Formula & Space group & Method & Cell volume per atom [Å3/atom] & measured \\
\hline
FGaSe & Pnnm & HSE06+D3 & 20.0 & - \\
AsBiRu$_{3}$Ti$_{2}$ & Cm & GGA-PBEsol & 16.2 & - \\
MgMnAu2 & Fm-3m & GGA-PBEsol & 16.3 & - \\
Cu$_{4}$MoPt$_{5}$ & P4/mmm & r²SCAN+D3(BJ)-ATM & 13.7 & - \\
vacancy-ordered double perovskite Cl$_{6}$Rb$_{2}$Zr & Fm$\bar{3}$m & SevenNet-0 (machine-learned potential) & 31.6 & volume = 29.29 Å³/atom (diffraction) \\
MgGaAs & C2 & GGA-PBEsol & 22.4 & - \\
Cu2La2O2SSe & P4mm & r²SCAN & 17.5 & - \\
AuNb$_{8}$ & I4/mmm & PET-MAD-S 1.6 (machine-learned potential) & 18.1 & - \\
O$_{6}$ThTiZr & Cm & GGA-PBEsol & 13.6 & - \\
YSc2InN4 & Imma & r²SCAN & 12.6 & - \\
Ru$_{7}$Ti$_{5}$ & P$\bar{3}$m1 & PET-OMat-S (machine-learned potential) & 15.5 & - \\
GeSe$_{2}$SnTe$_{2}$ & P1 & GGA-PBEsol & 31.6 & - \\
AlNaO$_{6}$TaTi & R3 & SevenNet-0 (machine-learned potential) & 11.8 & - \\
CoIrTa$_{4}$ & P4/mcc & GGA-PBEsol & 16.1 & - \\
AlMo$_{5}$PtTi & Pmm2 & MACE-MPA-0 (machine-learned potential) & 15.7 & - \\
Ni10Al2SeS3 & Amm2 & r²SCAN+rVV10 & 13.6 & - \\
CaFeO2Cl & C2/m & r²SCAN & 16.4 & volume = 16.21 Å³/atom (diffraction) \\
BiBr$_{3}$ & R$\bar{3}$ & SCAN+rVV10 & 35.0 & BiBr3 (C2/m): volume = 36.37 Å³/atom (diffraction) \\
Al4In3GaN8 & Cm & SevenNet-l3i5+D3(BJ) (machine-learned potential) & 12.4 & - \\
Ag$_{2}$NiPd$_{6}$Sn$_{3}$ & C2/m & SevenNet-l3i5 (machine-learned potential) & 16.8 & - \\
La6C2BiSb & Fm-3m & HSE & 28.1 & - \\
AgAl$_{3}$Ni & R3m & EAM (force field) & 15.7 & - \\
Z-phase TaCrN & P4/nmm & MACE-MPA-0 (machine-learned potential) & 11.2 & - \\
HfSn3S8 & Cm & rev-vdW-DF2 & 22.9 & - \\